## wurtzite ZnO (P63mc), at 20 GPa
LDA results
computed smallest direct gap: 0.901 eV
measured: ZnO (P63mc) at ambient pressure: band gap = 3.2 eV (bulk)

## α-Ga2O3, under uniaxial strain of -1% in the [0001] direction
HSE06@PBE results
computed smallest direct gap: 4.593 eV
measured: unstrained Ga2O3 (corundum, R-3c): smallest direct gap = 5.32 eV

## MgSn3O4 (No. 38), same cell size and shape as MgCd3O4
r2SCAN results
remark: doubtful: the cells may differ in a second way, such as a distortion that only some of them made, so their differences needn't come from the stated change
computed smallest direct gap: 0.621 eV

## SrPbZr2O6 (Pmm2), at 5 GPa
HSE06@PBE results
computed smallest direct gap: 4.982 eV

## ordered Ge0.5Si2.5N4 (No. 6), ε_biax = +2.4% in the (010) plane, all other strains zero
GFN1-xTB (tight binding) results
computed smallest direct gap: 3.333 eV

## HfZr2TiO8 (I-4), +3% biaxial strain in the (001) plane
SCAN results
computed smallest direct gap: 3.695 eV

## rhombohedral BaTiO3
r2SCAN results
computed smallest direct gap: 3.195 eV
measured: BaTiO3 (tetragonal, P4mm): smallest direct gap = 3.05 eV (single crystal, 298 K, from k^2 extrapolation, optical absorption edge)

## ScYO3 (P63/mmc), at 9 GPa
WC results
computed smallest direct gap: 3.396 eV

## ordered Hf0.75Zr0.25O2 (No. 38), biaxially strained by +0.8% in the (100) plane
PBE0@PBE results
computed smallest direct gap: 7.205 eV

## chalcopyrite AgAlS2 (I-42d)
PBE+D3(BJ) results
computed smallest direct gap: 2.167 eV
measured: band gap = 3.13 eV (chalcopyrite)

## ScNbO4 (P-4m2), at 8 GPa
GW (G0W0 from PBE) results
computed smallest direct gap: 3.312 eV
measured: ScNbO4 (monoclinic wolframite-type, P2/c) at ambient pressure: band gap = 4.8 eV (powder, UV-vis diffuse reflectance)

## In2AlGaTe6 (No. 1)
PBE0@PBE results
computed smallest direct gap: 1.990 eV